Computed values

r²SCANh gives Cu3RuO4 [P-1, No. 2] a maximum local magnetic moment of 1.14 μ_B, a μ_0M_s of 0.00 T and an energy by which FM order is favored over the best competing order of -7 meV per magnetic atom.
r²SCAN+U predicts that CaAgCoF6 [Pca2_1, No. 29] has a maximum local magnetic moment of 2.61 μ_B, a μ_0M_s of 0.00 T and an energy by which FM order is favored over the best competing order of -26 meV per magnetic atom.
DFT (r2SCAN) predicts that Ga2RuO6 [P2_1/c, No. 14] has a maximum local magnetic moment of 0.45 μ_B and a μ_0M_s of 0.00 T.
r²SCAN+U predicts that NiAs2O6 [P42/mnm] has a maximum local magnetic moment of 1.68 μ_B, a μ_0M_s of 0.00 T and an energy by which FM order is favored over the best competing order of -9 meV per magnetic atom. Measurements on NiAs2O6 (P-31m) find an ordered moment of 2.11 μB (for Ni, neutron powder diffraction).
DFT (r2SCAN) gives GdGaO2 [C2/m, No. 12] a maximum local magnetic moment of 6.85 μ_B, a μ_0M_s of 0.00 T, a Fermi-level spin polarization magnitude of 0.00 % and an energy by which FM order is favored over the best competing order of -9 meV per magnetic atom.
r²SCAN+U predicts that CaVHSiO4 [C2/c, No. 15] has a maximum local magnetic moment of 1.38 μ_B, a μ_0M_s of 0.00 T and an energy by which FM order is favored over the best competing order of -19 meV per magnetic atom.
r²SCAN+U+rVV10 predicts that AgMnSbO4F2 [P2_1/c, No. 14] has a maximum local magnetic moment of 2.62 μ_B, a μ_0M_s of 0.00 T and an energy by which FM order is favored over the best competing order of -4 meV per magnetic atom.
r²SCANh predicts that V3O4 [Fdd2, No. 43] has a maximum local magnetic moment of 1.80 μ_B, a μ_0M_s of 0.33 T and an energy by which FM order is favored over the best competing order of -120 meV per magnetic atom.